Calculations on monoclinic Ca(BrO3)2·H2O (P21/c, no. 14) with r²SCAN0 (remark: without LO-TO splitting) yield a maximum zone-center phonon frequency (no LO-TO splitting) of 3803 cm-1.

Calculations on orthorhombic RbNb3O6(TeO3)2 (Pbcm, no. 57) with r²SCANh (remark: without LO-TO splitting) yield a maximum zone-center phonon frequency (no LO-TO splitting) of 921 cm-1.

With HSE06+D3, we obtain for rhombohedral ZnGaPS (R3m, no. 160) (remark: without LO-TO splitting) a maximum zone-center phonon frequency (no LO-TO splitting) of 393 cm-1.

Calculations on orthorhombic Li2NiSiO4 (Pmn21, no. 31) with r²SCAN+U (remark: without LO-TO splitting) yield a maximum zone-center phonon frequency (no LO-TO splitting) of 936 cm-1.

With HSEsol, we obtain for hexagonal InAl3Te4 (P63mc, no. 186) (remark: without LO-TO splitting) a maximum zone-center phonon frequency (no LO-TO splitting) of 439 cm-1.

Calculations on orthorhombic CuAlSeS (I212121, no. 24) with r²SCANh (remark: without LO-TO splitting) yield a maximum zone-center phonon frequency (no LO-TO splitting) of 424 cm-1.

Calculations on monoclinic Li3Sb2(BO3)3 (P21/c, no. 14) with r²SCANh (remark: without LO-TO splitting) yield a maximum zone-center phonon frequency (no LO-TO splitting) of 1433 cm-1.

Calculations on Li2TiF6 (P42/mnm) with r²SCAN0 (remark: without LO-TO splitting) yield a maximum zone-center phonon frequency (no LO-TO splitting) of 736 cm-1.

Calculations on orthorhombic Ag2S (Cmcm, no. 63) with HSEsol (remark: without LO-TO splitting) yield a maximum zone-center phonon frequency (no LO-TO splitting) of 319 cm-1.

With r²SCANh, we obtain for orthorhombic LiCaSb (Pnma, no. 62) (remark: without LO-TO splitting) a maximum zone-center phonon frequency (no LO-TO splitting) of 363 cm-1.

Calculations on tetragonal TiSn2O6 (P42/mnm, no. 136) with HSE06 (remark: without LO-TO splitting) yield a maximum zone-center phonon frequency (no LO-TO splitting) of 789 cm-1.

With HSE06, we obtain for Ag2Zn2Mo3O12 (P1) (remark: without LO-TO splitting) a maximum zone-center phonon frequency (no LO-TO splitting) of 972 cm-1.

Calculations on tetragonal La3Si6N11 (P4bm, no. 100) with r2SCAN (remark: without LO-TO splitting) yield a maximum zone-center phonon frequency (no LO-TO splitting) of 1144 cm-1.

Calculations on tetragonal Ca4MnTe5 (I-4, no. 82) with r²SCAN+rVV10 (remark: without LO-TO splitting) yield a maximum zone-center phonon frequency (no LO-TO splitting) of 195 cm-1.

Calculations on rhombohedral CaHfN2 (R-3m, no. 166) with r²SCANh (remark: without LO-TO splitting) yield a maximum zone-center phonon frequency (no LO-TO splitting) of 641 cm-1.

With r²SCANh, we obtain for SrZnB2O5 (C2/c) (remark: without LO-TO splitting) a maximum zone-center phonon frequency (no LO-TO splitting) of 1465 cm-1.

With r²SCANh, we obtain for tetragonal Zn2SiS4 (I-4, no. 82) (remark: without LO-TO splitting) a maximum zone-center phonon frequency (no LO-TO splitting) of 534 cm-1.

Calculations on orthorhombic Mg2SeS (Pna21, no. 33) with HSE06 (remark: without LO-TO splitting) yield a maximum zone-center phonon frequency (no LO-TO splitting) of 346 cm-1.

Calculations on ferroelectric SrBi2Ta2O9 with HSE06 (remark: without LO-TO splitting) yield a maximum zone-center phonon frequency (no LO-TO splitting) of 930 cm-1.

With r2SCAN, we obtain for monoclinic In3AlN4 (Cm, no. 8) (remark: without LO-TO splitting) a maximum zone-center phonon frequency (no LO-TO splitting) of 645 cm-1.

Calculations on C-type FeP3O9 with r²SCAN+U (remark: without LO-TO splitting) yield a maximum zone-center phonon frequency (no LO-TO splitting) of 1328 cm-1.

With r2SCAN, we obtain for tetragonal Li2CaGeO4 (I-42m, no. 121) (remark: without LO-TO splitting) a maximum zone-center phonon frequency (no LO-TO splitting) of 723 cm-1.

Calculations on orthorhombic SmAlO3 (Pnma, no. 62) with PBE0 (remark: without LO-TO splitting) yield a maximum zone-center phonon frequency (no LO-TO splitting) of 760 cm-1.

With r²SCAN+U, we obtain for triclinic CrVMoO7 (P-1, no. 2) (remark: without LO-TO splitting) a maximum zone-center phonon frequency (no LO-TO splitting) of 1002 cm-1. As measured, CrVMoO7 (P-1) has a highest zone-centre phonon of 982 cm⁻¹ (powder, FT-Raman spectroscopy).